| Formula | Symmetry | Method | Atomic volume [Å³/atom] | lab value |
|---|---|---|---|---|
| Sr2YCu4O8 | #65 | DFT-r2SCAN | 12.7 | - |
| Ti2AuZn3 | #69 | DFT-r2SCAN | 15.5 | - |
| Fr6Cl5 | #12 | r2SCAN+rVV10 | 48.8 | - |
| CsNpO4 | #123 | DFT-r2SCAN | 19.1 | - |
| KZn2(HPO4)(PO4) | #2 | DFT-r2SCAN | 14.3 | - |
| RbTlCuBr6 | #1 | r2SCAN+rVV10 | 33.0 | - |
| Cs3HgI3 | R-3 | r2SCAN+rVV10 | 59.7 | - |
| LaSiBi | #63 | r2SCAN+rVV10 | 27.8 | - |
| HfZr8 | P6/mmm | DFT-r2SCAN | 23.0 | - |
| La4Sb3Te | P2/c | r2SCAN+rVV10 | 34.5 | - |
| LiPbP3O9 | P-1 | DFT-r2SCAN | 12.7 | volume = 12.63 Å³/atom (diffraction) |
| La3Pd5Ge | #74 | DFT-r2SCAN | 21.4 | - |
| Y3Ru2Rh | #65 | DFT-r2SCAN | 19.6 | - |
| Y3Ni4In2 | C2/m | DFT-r2SCAN | 19.3 | - |
| Gd3Pt4 | #148 | DFT-r2SCAN | 21.0 | - |
| ordered Sr0.5Ca0.5CuGe | #164 | DFT-r2SCAN | 21.9 | - |
| ordered Sr0.2Ca0.8Ag | #123 | DFT-r2SCAN | 25.9 | - |
| LaAu3Al7 | #167 | DFT-r2SCAN | 18.5 | - |
| Co2CrGa | Fm-3m | DFT-r2SCAN | 11.4 | volume = 12.23 Å³/atom (diffraction) |
| TaNiIr | #194 | DFT-r2SCAN | 13.9 | - |
| RaLa2Fe2O7 | #139 | r2SCAN+U | 13.7 | - |
| PuTa4O11 | #182 | r2SCAN+U | 13.1 | - |
| Cs2KGaP2 | Ibam | r2SCAN+rVV10 | 31.6 | - |
| Nd2Te4O11 | #15 | DFT-r2SCAN | 15.5 | volume = 15.18 Å³/atom (diffraction) |
| Ge3As2P | #12 | r2SCAN+rVV10 | 23.0 | - |
| Zr2RhIr | #63 | DFT-r2SCAN | 18.2 | - |
| Rb6AuI2Br3 | #12 | r2SCAN+rVV10 | 43.0 | - |
| MoPd3 | #166 | DFT-r2SCAN | 15.0 | - |
| Hf3Zr3TaN8 | #166 | DFT-r2SCAN | 12.3 | - |
| LaPdGa3 | #107 | DFT-r2SCAN | 20.0 | - |
| ScMn2 | #63 | DFT-r2SCAN | 16.7 | - |
| NiRh2Pt | #139 | DFT-r2SCAN | 13.5 | - |